Simulation summary

r2SCAN gives rhombohedral MgMnZr2O6 (R3, no. 146) a maximum local spin moment of 4.530 μ_B.
PBE+U gives GdNi3Al9 (R32) a maximum local spin moment of 6.930 μ_B.
HSEsol predicts that orthorhombic Cr2OSI2 (Pmm2, no. 25) has a maximum local spin moment of 3.148 μ_B.
PBE+U gives GdZnTl (P63/mmc) (-0.8% biaxial strain in the (0001) plane) a maximum local spin moment of 7.238 μ_B.
As measured, Ni2SiO4 (Pnma) has an ordered moment of 2.08 μB (for Ni, the larger of two sites' moments, at 2 K, by neutron diffraction, on a powder). PBE+U predicts that Ni2SiO4 (Fd-3m) (spins ferromagnetic) has a maximum local spin moment of 1.772 μ_B.
PBE+U gives cubic MnCoCr4O8 (F-43m, no. 216) a maximum local spin moment of 4.550 μ_B.
Experiment gives Cr2WO6 (P42/mnm) an ordered moment of 2.14 μB (for Cr, 4.2 K). r2SCAN gives trirutile Cr2WO6 (P42/mnm, no. 136) a maximum local spin moment of 2.870 μ_B.
r2SCAN gives triclinic Cs2K2Co3O5 (P-1, no. 2) a maximum local spin moment of 2.530 μ_B.